| Compound | Space group | System | Theory | Remark | Theoretical band gap [eV] | expt. |
|---|---|---|---|---|---|---|
| lithium tellurite | C2/c | ε_biax = -3.6% in the (001) plane, all other strains zero | HSE06@PBE | - | 4.39 | - |
| NiAs-type NbS | P63/mmc | - | PW91 | - | 0.00 | - |
| cubic BaMoO3 | - | - | DFT-HSE06 | - | 0.00 | - |
| BiGaSe2Te | - | sheet, on the lattice of BiSbSe2Te | DFT-PBE | - | 0.33 | - |
| FeSi-type RuSi | P213 | +1.5% biaxial strain in the (001) plane, other dimensions held | GW (G0W0@PBE) | doubtful: the step to a band edge, which was taken from another method's bands, may not hold here | 0.30 | unstrained RuSi (P213): band gap = 0.31 eV (activated resistivity) |
| Th2Ag | I4/mcm | - | DFT-r2SCAN | - | 0.00 | band gap = 0 eV (a metal, no gap) |
| CrO3 | Ama2 | -1.2% biaxial strain in the (001) plane | PBE+D3(BJ) | - | 1.90 | unstrained CrO3 (Ama2): optical gap = 2.0 eV (crystalline) |
| cesium peroxide | Immm | biaxially strained by -1% in the (100) plane | HSE06@PBE | - | 3.44 | - |
| LiLaBi2 | P4/nmm | uniaxial strain ε = -1.5% along [110] | rSCAN | - | 0.00 | - |
| lithium phosphate | Pmn21 | keeping the Li3VO4 lattice | DFT-HSE06 | - | 7.37 | unstrained Li3PO4 (Pnma): optical gap = 8.37 eV (single crystal, 78 K, optical absorption edge at K = 100 cm-1) |
| zinc-blende CdS | F-43m | +1.5% biaxial strain in the (110) plane, other dimensions held | PBE0 | - | 2.50 | unstrained CdS (sphalerite, F-43m): band gap = 2.42 eV (298 K) |
| cubic barium zirconate | - | P = 6 GPa | HSE06@PBE | - | 5.07 | BaZrO3 (perovskite, Pm-3m) at ambient pressure: band gap = 5.0 eV (powder, optical spectroscopy) |
| rock-salt calcium selenide | Fm-3m | - | GW (G0W0@PBE) | - | 3.60 | band gap = 3.85 eV (NaCl structure, 2 K, indirect, X-Gamma) |
| titanium monosilicide | Cmmm | uniaxial strain ε = +2% along [010] | DFT-PBEsol | - | 0.00 | unstrained TiSi (Pnma): band gap = 0 eV (metallic, no gap) |
| InGa2Al3N6 | Cm | biaxially strained by +2.4% in the (010) plane | r²SCAN+rVV10 | - | 1.96 | - |
| Fe13Mn3 | P4/mmm | biaxially strained by +1.5% in the (001) plane | DFT-PBE | - | 0.00 | - |
| 2H-lead iodide | P-3m1 | biaxially strained by -2.4% in the (0001) plane | HSE06@PBE | - | 2.82 | unstrained PbI2 (hexagonal, P-3m1): band gap = 2.3 eV (300 K, direct) |
| SrPbTi2O6 | I4mm | - | DFT-PBE | - | 1.98 | Pb0.5Sr0.5TiO3 (alloy): optical gap = 3.55 eV (film) |
| Pb3S2Se | I4/mmm | uniaxial strain ε = +1% along [001] | HSE06@PBE | - | 0.75 | - |
| Ti2Nb3N5 | R-3m | biaxially strained by -1% in the (11-20) plane | DFT-PBE | - | 0.00 | - |
| PbCl2-type barium iodide | - | - | revPBE+D3(BJ) | - | 3.43 | - |
| monoclinic hafnium oxide | P21/c | - | DFT-HSE06 | - | 5.69 | band gap = 5.7 eV (monoclinic) |
| HfNb4N5 | I4/mmm | at 3 GPa | DFT-r2SCAN | - | 0.00 | - |
| SnSe2 | I-42d | on the lattice of GeSe2 | DFT-PBEsol | - | 1.01 | unstrained SnSe2 (P-3m1): band gap = 1.23 eV (piezoreflectance and absorption) |